| compound | symmetry | case | functional | remark | result | experiment |
|---|---|---|---|---|---|---|
| BaSrBiTaO6 | R3 | - | DFT (LDA) | - | calculated band gap 2.62 eV | - |
| cubic Co<sub>4</sub>MoHf | F-43m, #216 | - | hybrid DFT (HSE06) | - | average volume per atom 12.3 Å³/atom | - |
| orthorhombic Cu<sub>3</sub>Ba<sub>2</sub>S<sub>5</sub> | Cmmm, #65 | biaxial ε<sub>∥</sub> = +1%, (001) plane | hybrid DFT (HSE06) | - | calculated band gap 0.00 eV | - |
| orthorhombic AuS<sub>2</sub>Br | C222<sub>1</sub>, #20 | - | r2SCAN+D4 | doubtful | harmonic average of the effective mass of holes over crystal directions 1.049 m₀ | - |
| TaWZr2C4 | P2/m | - | DFT (PBEsol) | - | ⟨d<sub>NN</sub>⟩ 2.230 angstrom; cell length a 5.513 angstrom; cell parameter along the b axis 3.184 angstrom; length of lattice vector c 5.550 angstrom; interaxial angle β in the conventional cell 109.3 degrees; mean Zr-site bond distance (CN = 6) 2.306 angstrom | - |
| CaMgAgAuCd | C2221 | - | PBEsol+D3(BJ) | - | average volume per atom 21.1 Å³/atom | - |
| rhombohedral Na<sub>2</sub>B<sub>2</sub>ZrO<sub>6</sub> | R-3m, #166 | - | MACE-MPA-0 (machine-learned potential) | - | average volume per atom 12.2 Å³/atom | - |
| pyrite-type MgTe<sub>2</sub> | Pa-3, #205 | - | DFT (LDA) | - | average volume per atom 27.8 Å³/atom | volume 28.89 Å³/atom (diffraction) |